Computed values

Compound  Space group  Case  measured  Theory  Remark  Result
scandium aluminum oxide (ScAl7O12)  #146  (2-1-13)-oriented surface  -  r2SCAN  -  specific surface energy 1.89 J/m²
orthorhombic BiSbSe3  #62  -  -  r2SCAN+D4  -  bulk elastic modulus 27 GPa
Ta-Co-Ni compound TaCoNi2  #59  (001)-oriented surface  -  r2SCAN  -  workfunction 4.83 eV
Cu-Be compound CuBe2  #227  -  -  r2SCAN  -  shear modulus μ 141 GPa; elastic modulus 320 GPa
orthorhombic scandium tungstate  -  -  -  r2SCAN  -  stabilization energy due to electron self-trapping 0.54 eV; energy of the self-trapped electron level below the conduction band edge 1.82 eV; W-site electron polaron level below the conduction band edge 1.82 eV
LiZn2GaO4  I-4  -  -  the study of doping limits (r2SCAN, against HSE06's band edges)  -  p-type Fermi level limit above E_v 1.46 eV; n-type doping limit below the conduction band minimum -0.44 eV
silver gallium oxide (Ag3Ga2O6)  #12  -  -  r2SCAN  the magnetic order is undecided  largest atomic magnetic moment 0.28 μ_B; net magnetization 0.08 T; absolute value of the spin polarization at E_F 40 %; energy gain of the FM state over the most stable alternative spin configuration -0.2 meV per magnetic atom
BaAu2GeSe4  #23  -  -  an optimally tuned hybrid (PBE-based, with a spin-orbit correction)  -  min. direct gap minus E_g (optimally tuned hybrid DFT) 0.00 eV
Ba8As2Se5  #139  -  -  HSE06+D3  -  formation energy per atom -1.91 eV/atom
NaLiCa2Lu2Si2O8F4  I41/acd  -  -  PBE0  -  computed band gap 7.17 eV
strontium calcium oxide (SrCa2O3)  #139  -  -  r2SCAN  -  bulk elastic modulus 106 GPa
Sc-Ga compound ScGa6  #125  -  -  r2SCAN  -  total magnetic moment per atom 0.00 μ_B/atom
Fe4CoSn4  I4/m  -  -  r2SCAN  -  total magnetic moment per atom 0.00 μ_B/atom
CuInW2O8  C2/c  -  volume = 11.68 Å³/atom (diffraction)  HSE06  -  mean atomic volume 11.8 Å^3/atom
TlFe(CO3)(SeO3)  #159  -  -  r2SCAN+U+rVV10  -  bulk elastic modulus 51 GPa
magnesium tin telluride (Mg2Sn5Te8)  #164  (0001)-oriented surface  -  PBEsol  -  specific surface energy 0.14 J/m²